Computed values

palladium antimonide (PdSb$_{2}$) [Fm$\bar{3}$m]; HSEsol; mean atomic volume 23 Å^3/atom [lab value: PdSb2 (Pa-3): volume = 22.51 Å³/atom (diffraction)]
Mo$_{2}$Co intermetallic [I4/mcm]; BEEF-vdW; electronic density of states near the Fermi level (within about 0.2 eV) 1.127 states/eV per atom
full-Heusler Co$_{2}$MnSb; r2SCAN+rVV10; computed E$_{gap}$ 0.0 eV
wurtzite BeO [P63mc], -0.75% uniaxial strain along [0001]; PBEsol; mean atomic volume 7 Å^3/atom [lab value: unstrained BeO (P63mc): volume = 6.90 Å³/atom (diffraction)]
BaSrGe$_{4}$As$_{4}$ [P2/m], constrained to the BaSrGe$_{4}$P$_{4}$ lattice; r2SCAN; computed E$_{gap}$ 0.0 eV
CrAu$_{3}$ intermetallic [Pm$\bar{3}$m]; rMGGAC; electronic density of states near the Fermi level (within about 0.2 eV) 0.292 states/eV per atom; mean carrier speed at the Fermi energy 7.285 10⁵ m/s; spin polarization near the Fermi level -22.53 %; maximum site-projected spin moment 4.034 Bohr magnetons
Ca$_{2}$Sn$_{2}$SbP [P4mm]; LAK (remark: doubtful: it includes the strain energy of another functional's geometry); heat of formation -0.6 eV/atom
AgTlSSe [I2$_{1}$2$_{1}$2$_{1}$]; HSE06; computed E$_{gap}$ 0.2 eV
Ta5Ni2 [I4/mmm]; HSE06 (remark: without LO-TO splitting); highest phonon wavenumber at q = 0 (without LO–TO splitting) 220 cm^-1
copper nickel silicide (CuNi$_{2}$Si) [P4/mmm]; SCAN; electronic density of states near the Fermi level (within about 0.4 eV) 0.477 states/eV per atom
beryllium zinc sulfide (BeZnS$_{2}$) [R3m], (0001) in-plane biaxial strain of -0.8%; PBEsol; mean atomic volume 16 Å^3/atom
Sr4AlGa3O10 [Fmm2]; LDA; computed lowest direct band-gap energy E$_{dir}$ 1.802 eV
Ca$_{2}$Bi$_{3}$ intermetallic [C2/m]; r2SCAN; mean atomic volume 32 Å^3/atom
rubidium zinc arsenide (Rb$_{4}$ZnAs$_{2}$) [R$\bar{3}$m]; r2SCAN; computed E$_{gap}$ 0.9 eV
strontium lead sulfide (Sr$_{3}$PbS) [Pm$\bar{3}$m]; MACE-MPA-0+D3(BJ) (machine-learned potential); highest Γ-point phonon frequency of the simulation cell 242.1 cm^-1
L12 TiPd$_{3}$ [Pm$\bar{3}$m], (001) in-plane biaxial strain of +1%; PBEsol; minimum optical phonon frequency ω$_{min}$ at the Γ point (imaginary modes negative) 134.9 cm^-1
InAlB$_{2}$P$_{4}$ [Pmm2]; PBEsol; mean atomic volume 17 Å^3/atom
strontium titanium fluoride (SrTiF$_{5}$) [C2/c], pressure: 6 GPa; r2SCAN; theoretical density 4.367 g/cm3; average nearest-neighbor distance 2.004 Å; shortest Sr–neighbor distance in the first coordination shell 2.405 Å; distance from Sr to its farthest first-shell neighbor 2.602 Å; dilatation ΔV/V -24.20 %
PtAg$_{3}$ intermetallic [Pm$\bar{3}$m], uniaxially strained by +2% along [111]; HSEsol (remark: doubtful: differences from other cells or methods may come from unequal k-meshes, smearings or other settings; without LO-TO splitting); highest phonon wavenumber at q = 0 (without LO–TO splitting) 185 cm^-1
Mo2Ru3Ag3 [Amm2]; PBEsol (remark: without LO-TO splitting); highest phonon wavenumber at q = 0 (without LO–TO splitting) 238 cm^-1
Zr4Ta4HgAu3 [I4mm]; SOGGA; electronic density of states near the Fermi level (within about 0.4 eV) 0.825 states/eV per atom
chalcopyrite AgInS$_{2}$, uniaxially strained by +2% along [100], zero transverse strain; HSE06; computed lowest direct band-gap energy E$_{dir}$ 1.500 eV; strain energy per atom 2.108 meV/atom; uniaxial stress (tension positive) 1.344 GPa [lab value: unstrained AgInS2 (tetragonal chalcopyrite, I-42d): band gap = 1.87 eV]
BaGd2O3 [P-3m1]; r2SCAN (remark: not the ground state); net magnetization 2.3 μB per atom
RhNi$_{3}$Zn$_{4}$ intermetallic [P4/mmm]; PET-OMat-S (machine-learned potential); minimum optical phonon frequency ω$_{min}$ at the Γ point (imaginary modes negative) 65.46 cm^-1
indium gallium nitride (InGaN$_{2}$) [R$\bar{3}$m]; PBEsol on HSE06 bands+SOC; basal-plane μ$_{p}$ at 300 K 57.31 cm2/V·s; μ$_{h}$ along c at 300 K 106.0 cm2/V·s; in-plane averaged hole mobility μ$_{h}$ (strained plane, T = 300 K) 81.66 cm2/V·s; component of the hole mobility tensor normal to the strained plane at 300 K 57.31 cm2/V·s
CaAg$_{2}$Au$_{3}$ intermetallic [R3m]; r2SCAN; heat of formation -0.4 eV/atom
Sc$_{3}$Pt$_{2}$Ga intermetallic [P4/mmm]; r2SCAN; mean atomic volume 18 Å^3/atom
AgHSe [Aem2]; r2SCAN+D3(BJ); minimum optical phonon frequency ω$_{min}$ at the Γ point (imaginary modes negative) 47.85 cm^-1
Cs$_{2}$MgI$_{2}$Br$_{2}$ [I4/mmm]; r2SCAN+D3(BJ)-ATM; mean atomic volume 40 Å^3/atom
TiNiIn$_{5}$ intermetallic [P4/mmm]; PBEsol; mean atomic volume 20 Å^3/atom
C [R$\bar{3}$m], uniaxially strained by +2.4% along [0001]; GFN1-xTB (tight binding); strain energy per atom 0.380 meV/atom; uniaxial stress (tension positive) 0.552 GPa
GaAlB$_{3}$N$_{5}$ [R3m], pressure: 5 GPa; HSE06+BSE; E$_{b}$ (lowest direct exciton) 0.499 eV; energy of the first bright exciton 4.161 eV; BSE refractive index at 589 nm 2.182